ordered GaSe0.75S0.25 in P3m1, P3m1 site ordering, fraction of unlike pairs = 0%; PET-MAD-S 1.6+D3(BJ) (machine-learned potential); formation energy -0.72 eV/atom
Pt2Pd2GeSi3 in Pm; PW91; computed band gap 0.00 eV
Si3Ge2Sn in Imm2, (001) in-plane biaxial strain of -2.4%; PET-OMAD-S (machine-learned potential); volume 22.4 Å³/atom
Pb5C4Ge in R3m; DFT (PBEsol); density 9.270 g/cm³; mean distance to the nearest neighbour 2.332 Å; lattice constant a 3.823 Å; lattice constant c 49.12 Å; mean distance from the Pb site to its first shell of neighbours 2.317 Å
K2V4O9 in C2/m; PBE+U; formation energy -2.45 eV/atom
Ta5As4 in I4/m, lattice parameters set to Mo5As4 values; DFT (PBE); density of states within about 0.2 eV of the Fermi level 0.298 states/eV per atom
GeSi2O6 in C222, -2.25% biaxial (001) strain at constant perpendicular cell length; SevenNet-0 (machine-learned potential); energy relative to the unstrained cell 11.60 meV/atom; mean in-plane stress, positive in tension -5.684 GPa
FeCo2NiB2 in Cm, (001) in-plane biaxial strain of +2%; PET-OMat-S (machine-learned potential); volume 9.0 Å³/atom
WC3O8 in C2, at a pressure of 8 GPa; DFT (PBEsol); longest distance from W to its first shell of neighbours 1.981 Å; change in volume -5.862 %
ferroelectric LiNbO3 in R3c; DFT-LDA; bulk modulus 127 GPa [experiment: bulk modulus = 112 GPa]
NiAs-type NiTe in P63/mmc, -2% uniaxial strain along [0001]; DFT-LDA; volume 17.4 Å³/atom [experiment: unstrained NiTe (P63/mmc): volume = 18.15 Å³/atom (diffraction)]
Fe2SiP in Pmc21, ferromagnetic configuration; DFT (PBE); density of states within about 0.2 eV of the Fermi level 0.647 states/eV per atom; spin polarisation near the Fermi level -59.48 %; largest spin moment on one atom 0.826 μB